{"compound": "CsC", "space_group": "Pnma", "method": "HSE06", "calculated widest gap near the Fermi level [eV]": 4.295, "calculated gap between filled and empty levels [eV]": 4.295}
{"compound": "chalcopyrite magnesium silicon diphosphide", "space_group": "I-42d, #122", "system": "substitutional Nb impurity at the Si site (Nb_Si), 1 in 10", "method": "r²SCAN", "calculated widest gap near the Fermi level [eV]": 0.756, "calculated gap between filled and empty levels [eV]": 0.724, "measured": "undoped MgSiP2 (chalcopyrite, I-42d): band gap = 2.34 eV (UV-vis-NIR transmittance)"}
{"compound": "monoclinic Al3Ga5As4Sb4", "space_group": "Cm, #8", "method": "HSE06", "calculated widest gap near the Fermi level [eV]": 0.801, "calculated gap between filled and empty levels [eV]": 0.801}
{"compound": "monoclinic AlGa2InP4", "space_group": "Pm, #6", "system": "substitutional Pb impurity at the In site (Pb_In), 1 in 4", "method": "HSE06", "calculated widest gap near the Fermi level [eV]": 1.196, "calculated gap between filled and empty levels [eV]": 0.000}
{"compound": "monoclinic Zn3CdMg2O6", "space_group": "Pm, #6", "system": "neutral interstitial Cd (Cd_i), 24-atom cell", "method": "HSE06", "calculated widest gap near the Fermi level [eV]": 1.239, "calculated gap between filled and empty levels [eV]": 1.208}
{"compound": "wurtzite-stannite copper cadmium germanium sulfide", "system": "substitutional Bi impurity at the Ge site (Bi_Ge), 1 in 4", "method": "TM", "calculated widest gap near the Fermi level [eV]": 0.759, "calculated gap between filled and empty levels [eV]": 0.000, "measured": "undoped Cu2CdGeS4 (orthorhombic wurtzite-like, Pmn21): band gap = 2.05 eV (quoted from earlier experiment)"}
{"compound": "triclinic Hg3Cs2Ge2S8", "space_group": "P-1, #2", "system": "neutral missing Ge atom (v_Ge), 30-atom cell", "method": "GW (G0W0@r²SCAN)", "calculated widest gap near the Fermi level [eV]": 2.850, "calculated gap between filled and empty levels [eV]": 2.850}
{"compound": "tetragonal ordered Cd0.5Zn0.5Se", "space_group": "I-42d, #122", "system": "neutral antisite Zn on the Cd sublattice (Zn_Cd), 32-atom cell", "method": "HSE06", "calculated widest gap near the Fermi level [eV]": 1.828, "calculated gap between filled and empty levels [eV]": 1.828, "measured": "undoped Cd0.5Zn0.5Se (alloy, F-43m): band gap = 2.1 eV (experimental value quoted from Adachi's 2009 compilation)"}
{"compound": "tetragonal IrNaK2Cl6", "space_group": "I4/m, #87", "method": "optB88-vdW", "calculated widest gap near the Fermi level [eV]": 1.675, "calculated gap between filled and empty levels [eV]": 1.675}
{"compound": "rhombohedral Al7P3As4", "space_group": "R3m, #160", "method": "HSE06", "calculated widest gap near the Fermi level [eV]": 2.032, "calculated gap between filled and empty levels [eV]": 2.032}
{"compound": "B1 yttrium(III) nitride", "system": "substitutional As impurity at the N site (As_N), 1 in 27", "method": "r²SCAN", "calculated widest gap near the Fermi level [eV]": 0.389, "calculated gap between filled and empty levels [eV]": 0.389, "measured": "undoped YN (Fm-3m): band gap = 1.5 eV"}
{"compound": "orthorhombic K3HWOS4", "space_group": "Pmn2_1, #31", "method": "HSE06", "calculated widest gap near the Fermi level [eV]": 3.382, "calculated gap between filled and empty levels [eV]": 3.382}
{"compound": "tetragonal MgRbH2F", "space_group": "P4/mmm, #123", "system": "substitutional Ba impurity at the Rb site (Ba_Rb), 1 in 8", "method": "AK13", "calculated widest gap near the Fermi level [eV]": 5.279, "calculated gap between filled and empty levels [eV]": 0.000}
{"compound": "triclinic Zn4Hg2S3Se3", "space_group": "P1, #1", "method": "r²SCAN", "calculated widest gap near the Fermi level [eV]": 0.869, "calculated gap between filled and empty levels [eV]": 0.869}
{"compound": "cinnabar (HgS)", "space_group": "P3221", "method": "HSE06", "calculated widest gap near the Fermi level [eV]": 2.217, "calculated gap between filled and empty levels [eV]": 2.217, "measured": "band gap = 2.1 eV (red HgS)"}
{"compound": "scheelite lutetium vanadate", "system": "substitutional Dy impurity at the Lu site (Dy_Lu), 1 in 4", "method": "HSE06", "remark": "doubtful", "calculated widest gap near the Fermi level [eV]": 4.127, "calculated gap between filled and empty levels [eV]": 4.127, "measured": "undoped LuVO4 (I41/amd): band gap = 3.8 eV (single crystal)"}